Simulation summary

Crystal	Symmetry	System	Functional	Remark	Result	measured
HgSb2	P-3m1	Bi substituting for Sb, 8.33% Bi	r²SCAN	-	cell parameter a 4.288 Å; unit cell dimension c 5.709 Å; average distance from the dopant site to its 6 nearest neighbors 3.144 Å; relative change in volume per atom 1.494 %	-
AgZn$_2$AlS$_4$	I$\bar{4}$2m	Ga-for-Al substitution (Ga$_{Al}$), 1 of 4 replaced	r²SCAN	-	cell parameter a 5.543 Å; unit cell dimension c 10.63 Å; average distance from the dopant site to its 4 nearest neighbors 2.281 Å; relative change in volume per atom 0.180 %	-
magnesium metatitanate	P$\bar{1}$	-	PBEsol	-	isotropic aggregate V$_S$ 3.374 km s⁻¹; Debye temperature from elastic constants 463.4 K	MgTiO3 (R-3): Debye temperature 687 K (from elastic constants, from the density and sound velocities measured by Liebermann); MgTiO3 (ilmenite structure, R-3): transverse speed of sound 4.49 km/s (polycrystal)
(001) Zn$_2$ZrGe$_2$ surface	Cmcm	3.8 Å thick	HSE06	doubtful: it includes the strain energy of another functional's geometry	surface energy σ 1.21 J/m^2	-
RuRh$_2$Co$_2$	P3m1	-	PBEsol	-	cell parameter a 2.634 Å; unit cell dimension c 20.64 Å	-
BaSnNb$_2$O$_8$	P$\bar{1}$	neutral Nb vacancy defect (v$_{Nb}$), calculated in a cell of 36 atoms	BLYP	doubtful	calculated largest energy gap near the Fermi level 1.785 eV	-
Hf$_3$SnSe$_6$Te$_2$	-	freestanding sheet	r²SCAN	doubtful	electron work function 5.56 eV	-
Ba$_2$Fe$_2$OSe$_2$F$_2$	I4/mmm	-	PBEsol	-	density of states within about 0.4 eV of the Fermi energy 0.421 states/eV per atom; spin polarisation in the vicinity of the Fermi level -40.68 %; maximum atom-resolved spin moment 3.286 μB	-
Bi$_5$SbS$_3$Te$_6$	Cm	-	PET-OMAD-S+D3(BJ) (machine-learned potential)	-	Hill-averaged shear modulus G$_H$ 18.70 GPa; Hill-averaged Young's modulus 48.90 GPa; ν$_{VRH}$ 0.307	-
RhPd$_7$	Fm$\bar{3}$m	Cu-for-Rh substitution (Cu$_{Rh}$), 1 of 4 replaced	r²SCAN	doubtful: a missing or small moment may come from starting with too little spin, or none	total spin moment m$_s$ of the cell 0.050 μB; maximum atom-resolved spin moment 0.005 μB	-
silicon dioxide	P1	Be-for-Si substitution (Be$_{Si}$) (site 2 of 4), 1 of 8 replaced	r²SCAN	-	total spin moment m$_s$ of the cell 2 μB; maximum atom-resolved spin moment 0.550 μB; median photon energy of the optical transitions 2.346 eV	-
YSiTe$_3$	-	freestanding sheet	HSE06	-	conduction band minimum below the vacuum level 4.50 eV	-
Ge6SSeTe4	P1, no. 1	neutral Ge monovacancy (V_Ge) (next to 1 S and 5 Te), 24-atom supercell, referenced to the pure elements	PBEsol	-	energy of formation 0.53 eV	-
(010) LaYFe$_2$CGe$_2$ surface	Cm	8.0 Å thick	HSE06	-	magnetization M 0.59 μ_B/atom	-
TlAlPo2	I4/mcm	-	HSE06	-	calculated band gap 0.69 eV	-
Zn$_6$GeO$_8$	Fm$\bar{3}$m	-	rigid-ion Morse (force field)	-	incompressibility 163 GPa	-
TaNbMoRh	F-43m	neutral Mo-on-Ta antisite, 32-atom cell, from the pure elements	LAK	doubtful: it includes the strain energy of another functional's geometry	energy of formation 0.93 eV	-
(010) ordered CdS$_{0.5}$Te$_{0.5}$ surface	Pmc2$_1$	7.5 Å thick	LDA	doubtful: it includes the strain energy of another functional's geometry	surface energy σ 0.41 J/m^2	-
Cd$_5$ZnSe$_5$Te	Pmm2	Ga-for-Cd substitution (Ga$_{Cd}$) (site 5 of 5), 1 of 10 replaced	HSE06	-	calculated largest energy gap near the Fermi level 0.817 eV; calculated energy gap between occupied and unoccupied states 0.000 eV	-
PdAgCu$_4$Sn$_2$	Pm	-	r²SCAN	-	cell parameter a 4.787 Å; b lattice parameter 4.412 Å; unit cell dimension c 5.759 Å	-
LaAg$_5$Zn$_7$	C2	neutral Ag vacancy defect (v$_{Ag}$) (site 1 of 3), calculated in a cell of 26 atoms	HSE06	-	density of states within about 0.4 eV of the Fermi energy 0.309 states/eV per atom	-
(101) CaLaCo$_4$Ge$_4$ surface	P4/mmm	11.1 Å thick	PET-OMat-S (machine-learned potential)	-	surface energy σ 1.31 J/m^2	-
V$_2$MoB$_6$	P6/mmm	Ti-for-vanadium substitution (Ti$_{V}$), 1 of 6 replaced	HSE06	-	density of states within about 0.4 eV of the Fermi energy 0.289 states/eV per atom	-
LiNbO3-type zinc metastannate	R3c	Na-for-Sn substitution (Na$_{Sn}$), x_Na = 12.5%	PBEsol	-	calculated largest energy gap near the Fermi level 1.290 eV; calculated energy gap between occupied and unoccupied states 0.000 eV	undoped ZnSnO3 (R3c): band gap 3.4 eV
Ti$_5$Sn$_3$	P6$_3$/mcm	Pb-for-Sn substitution (Pb$_{Sn}$), 1 of 12 replaced	LDA	-	density of states within about 0.4 eV of the Fermi energy 0.981 states/eV per atom	-
Sr$_5$Ge$_2$Sb	Fmmm	neutral Ge vacancy defect (v$_{Ge}$), 32-atom supercell, referenced to the pure elements	HSE06	doubtful: it includes the strain energy of another functional's geometry	energy of formation 2.50 eV	-
(110) MnCoO$_4$ surface	Imma	8.0 Å thick	r2SCAN+rVV10	doubtful: the run may have ended in a false, metastable or unconverged electronic or spin state	conduction band minimum below the vacuum level 6.52 eV	-
ordered Hf$_{0.25}$Ti$_{0.75}$S$_{0.5}$SeTe$_{0.5}$	Cm	-	r2SCAN+D3(BJ)	doubtful	density of states within about 0.4 eV of the Fermi energy 0.289 states/eV per atom	-
HfPd2P2	P-3m1	-	PET-MAD-S 1.6 (machine-learned potential)	-	formation energy from the elements -0.81 eV/atom	-
(010) TiNiAl$_6$ surface	C2/m	9.8 Å thick	LDA	-	density of states within about 0.2 eV of the Fermi energy 0.600 states/eV per atom	-
Pb4CdS5	I4/m	-	HISS	-	calculated minimum vertical band gap 1.687 eV	-
(100) Sc$_2$Cu$_2$Zn$_3$ surface	C2/m	8.3 Å thick	HSE12s	doubtful: it includes the strain energy of another functional's geometry	surface energy σ 1.38 J/m^2	-